Calculated properties

Task: estimate the DFT-HSE06 result for InSbSeTe₂ [Cm, no. 8] (fixed BiSbSeTe₂ cell) (remark: doubtful: the step to a band edge, which was taken from another method's bands, may not hold here).
Answer: computed band gap 0.31 eV

Task: estimate the r²SCAN+rVV10 result for Ge₃C [P3̄m1, no. 164].
Answer: computed band gap 0.00 eV

Task: estimate the HSEsol result for Ti2N2O [Cmc21].
Answer: computed band gap 3.13 eV

Q: What does DFT (LDA) give for In₂AlAs₂Sb [Imm2, no. 44] (uniaxially strained by +1% along [001])?
A: The computed band gap is 0.00 eV.

Task: estimate the DFT (LDA) result for an ultrathin sheet of mercuric bromide.
Answer: computed band gap 2.08 eV

Q: What does DFT-PBEsol give for Pt₂NiCu₃ [P3̄m1, no. 164] (-1% isotropic strain within the (0001) plane)?
A: The computed band gap is 0.00 eV.

Q: What does HSE06@PBE give for β-BiI [C2/m]?
A: The computed band gap is 1.18 eV.
As measured, it has a band gap of 0.09 eV (ARPES).

Task: estimate the PW91 result for NbWAl₁₀ [P312, no. 149] (+3% isotropic strain within the (0001) plane).
Answer: computed band gap 0.00 eV

Q: What does revPBE give for NaBiTe₂ [P4/mmm, no. 123]?
A: The computed band gap is 0.00 eV.

Q: What does revPBE give for monoclinic nickel tungstate?
A: The computed band gap is 0.62 eV.
Measurements on it find a band gap of 2.97 eV (wolframite).

Task: estimate the HSE06@PBE result for HgZnPI [Pmm2, no. 25].
Answer: computed band gap 2.09 eV

Q: What does DFT-PBEsol give for Ca2Zn3O5 [Immm]?
A: The computed band gap is 0.64 eV.

Task: estimate the HSE06@PBE result for Al₈Se₇S [Pm, no. 6].
Answer: computed band gap 1.88 eV

Task: estimate the WC result for YAu₂Cd [Fm3̄m, no. 225].
Answer: computed band gap 0.00 eV

Task: estimate the DFT-PBEsol result for InGa₃Al₂N₆ [P3m1, no. 156].
Answer: computed band gap 0.84 eV

Q: What does PBE+D3(BJ) give for SnO [Pmn21]?
A: The computed band gap is 1.28 eV.
Experimentally, SnO (P4/nmm) has a band gap of 0.7 eV.